Simulation summary

Al2Te3 in I41md, +3.6% uniaxial strain along [110]
functional: r2SCAN
energy relative to the unstrained cell: 2.805 meV/atom
uniaxial stress, positive in tension: 0.750 GPa

Sr2HgAsSb in Cmc2_1, no. 36, -0.5% biaxial strain in the (001) plane
functional: r2SCAN
theoretical band gap: 0.19 eV

Zn3SeTe2 in Cc, no. 9
functional: PBEsol
formation energy: -0.48 eV per atom

ordered Ta0.25Nb0.75Au2 in Immm, no. 71
functional: SevenNet-0 (machine-learned potential)
formation energy: -0.09 eV per atom

LuSe5 in Cmcm
functional: HSE06+D3(BJ)
density of states within about 0.4 eV of the Fermi level: 0.290 states/eV per atom

Sc4AuAg2In in R-3m, no. 166
functional: HSE06
volume: 20.6 Å³ per atom

Hf2Ti2Al3 in P6/mmm, no. 191, +3% uniaxial strain along [1-100]
functional: PBEsol
volume: 17.5 Å³ per atom

SrAgAs in P-6m2, no. 187
functional: PET-OMAD-S (machine-learned potential)
lowest optical phonon at the zone centre (negative if imaginary): 66.73 cm⁻¹

TiWRu3Co2Ni in I2_12_12_1, no. 24, at 4 GPa
functional: BEEF-vdW
density of states within about 0.4 eV of the Fermi level: 1.038 states/eV per atom

TiSn2NbTe8 in P3m1
functional: optB88-vdW
volume: 31.4 Å³ per atom

AlB2-type VB2 in P6/mmm, -2.4% biaxial strain in the (0001) plane
functional: r2SCAN
volume: 7.5 Å³ per atom
experimental value: unstrained VB2 (P6/mmm): volume 7.82 Å³/atom (diffraction)

Rb2LiAuH6 in I4/mmm
functional: HSE06
electron effective mass: 0.89 electron masses

TaPtSi in P-62m, no. 189
functional: SevenNet-l3i5 (machine-learned potential)
remark: without LO-TO splitting
highest zone-center phonon: 427 cm⁻¹

CrPd12 in Im-3, no. 204
functional: r2SCAN
remark: not the ground state
density of states within about 0.4 eV of the Fermi level: 1.380 states/eV per atom
spin polarisation near the Fermi level: 35.42 %
largest spin moment on one atom: 3.123 μB

MgGa2SnN4 in Pmm2
functional: TM
remark: doubtful: the cell isn't fully relaxed
volume: 12.1 Å³ per atom

LaCoNb2O7Br in P4/mmm, no. 123, -1.5% biaxial strain in the (001) plane
functional: HSEsol
magnetic moment: 0.25 μB per atom

SrNbF6 in Fm-3m, no. 225
functional: LDA
remark: doubtful: the average over energy may be far from the value at the Fermi level itself, and can even change the other way
density of states within about 0.2 eV of the Fermi level: 1.608 states/eV per atom

YAl in Cmcm, no. 63
functional: WC
theoretical band gap: 0.00 eV

Y3RuPb3Ge2 in P-62m, no. 189
functional: PET-MAD-S 1.6 (machine-learned potential)
elastic constant C44: 32.96 GPa
Poisson's ratio (Hill average): 0.344
longitudinal speed of sound in a polycrystal: 3.550 km/s
transverse speed of sound in a polycrystal: 1.731 km/s
elastic Debye temperature: 201.7 K

W3RuS4 in P-1, no. 2
functional: MACE-MPA-0 (machine-learned potential)
remark: without LO-TO splitting
highest zone-center phonon: 372 cm⁻¹

Ag3GeF7 in R3m, no. 160, +1.5% uniaxial strain along [11-20]
functional: PBEsol
electron effective mass: 0.44 electron masses

YTaO4 in Cmc21, -1.5% uniaxial strain along [001]
functional: r2SCAN
lattice constant a: 3.865 Å
lattice constant b: 15.20 Å
lattice constant c: 5.332 Å
density: 7.078 g/cm³
mean distance to the nearest neighbour: 1.997 Å
shortest distance from Ta to its first shell of neighbours: 1.879 Å
experimental value: unstrained YTaO4 (phase not stated): density 7.5 g/cm³ (Nb-activated phosphor)

NpNi2 in R-3m, no. 166, +0.5% uniaxial strain along [0001]
functional: PBEsol+SOC
magnetic moment: 0.00 μB per atom
experimental value: unstrained NpNi2 (Fd-3m): saturation moment per atom 0.4 μB

Fe2Co7Pd3 in Cm, no. 8
functional: EAM (force field)
shear modulus (Hill average): 49.32 GPa
Young's modulus (Hill average): 135.0 GPa
Poisson's ratio (Hill average): 0.369
longitudinal speed of sound in a polycrystal: 4.989 km/s
transverse speed of sound in a polycrystal: 2.275 km/s
elastic Debye temperature: 331.2 K

CaB2O3F2 in P31m
functional: r2SCAN
formation energy: -3.16 eV per atom

Cd3Sn2Se2Te3 in C2/m, no. 12
functional: r2SCAN
volume: 27.9 Å³ per atom

AgSnTlS3 in Cmcm, no. 63, +1.6% biaxial strain in the (001) plane, other dimensions held
functional: HSE06
onset of strong absorption (10 per μm): 2.107 eV
reflectance at 589 nm: 33.66 %
refractive index at 589 nm: 3.701
refractive index at 193 nm: 1.461
extinction coefficient at 193 nm: 1.881

FeTi2Si2 in C2/m, -3% biaxial strain in the (001) plane
functional: PET-OMat-S (machine-learned potential)
volume: 13.5 Å³ per atom

MnRe2O8 in P-3m1, +1% biaxial strain in the (0001) plane
functional: HSE06
remark: not the ground state
theoretical band gap: 3.54 eV

Sc3Co4Cu in R-3m, no. 166
functional: SevenNet-0 (machine-learned potential)
bulk modulus: 169 GPa

MgTi3Cu4 in R-3m, no. 166
functional: AM05
magnetic moment: 0.22 μB per atom

Mn2Fe3Pd2 in I4mm, no. 107, on the lattice of Mn2Fe3Ni2
functional: PBEsol
remark: doubtful
density of states within about 0.2 eV of the Fermi level: 0.989 states/eV per atom
spin polarisation near the Fermi level: 21.86 %